{"compound": "face-centered tetragonal indium metal", "lab value": "volume = 26.14 Å³/atom (diffraction)", "method": "PW91", "volume per atom [Å³ per atom]": 27.2}
{"compound": "MgSc2GeO6", "space_group": "P21/c", "system": "at 15 GPa", "method": "rigid-ion Morse (force field)", "volume per atom [Å³ per atom]": 9.7}
{"compound": "rock-salt LiCl", "space_group": "Fm-3m", "lab value": "volume = 17.00 Å³/atom (diffraction)", "method": "DFT (PBEsol)", "volume per atom [Å³ per atom]": 16.2}
{"compound": "LuTaO4", "space_group": "P21/c", "lab value": "LuTaO4 (P2/c): volume = 11.92 Å³/atom (diffraction)", "method": "DFT (PBE)", "volume per atom [Å³ per atom]": 12.6}
{"compound": "cubic yttrium(III) phosphide (YP)", "space_group": "No. 225", "lab value": "volume = 22.57 Å³/atom (diffraction)", "method": "DFT-LDA", "volume per atom [Å³ per atom]": 21.4}
{"compound": "orthorhombic B4N3P", "space_group": "No. 38", "method": "GFN1-xTB (tight binding)", "volume per atom [Å³ per atom]": 7.4}
{"compound": "tetragonal HfTiN2", "space_group": "No. 123", "system": "at 7.5 GPa", "method": "DFT (PBEsol)", "volume per atom [Å³ per atom]": 10.2}
{"compound": "3R-silver chromium dioxide", "lab value": "volume = 11.90 Å³/atom (diffraction)", "method": "DFT (PBE)", "remark": "not the ground state", "volume per atom [Å³ per atom]": 12.3}
{"compound": "rhombohedral H3Cu2O3I", "space_group": "No. 166", "method": "SevenNet-l3i5 (machine-learned potential)", "volume per atom [Å³ per atom]": 12.3}
{"compound": "GeSiO4", "space_group": "C2221", "method": "DFT (PBE)", "volume per atom [Å³ per atom]": 15.3}
{"compound": "trigonal InAl2N3", "space_group": "No. 156", "method": "MACE-MPA-0 (machine-learned potential)", "volume per atom [Å³ per atom]": 12.2}
{"compound": "BiSbTe3", "space_group": "P2/m", "method": "PBE+D3", "volume per atom [Å³ per atom]": 34.4}
{"compound": "rhombohedral WNb4C5", "space_group": "No. 166", "method": "r²SCAN+rVV10", "volume per atom [Å³ per atom]": 11.2}
{"compound": "trigonal Si3CSn2", "space_group": "No. 156", "method": "DFT (PBEsol)", "volume per atom [Å³ per atom]": 20.7}
{"compound": "monoclinic Sn2Mo2S7Se", "space_group": "No. 6", "method": "PBE+D3(BJ)", "volume per atom [Å³ per atom]": 20.2}
{"compound": "tetragonal K2TaNbS6", "space_group": "No. 123", "method": "SevenNet-0 (machine-learned potential)", "volume per atom [Å³ per atom]": 22.8}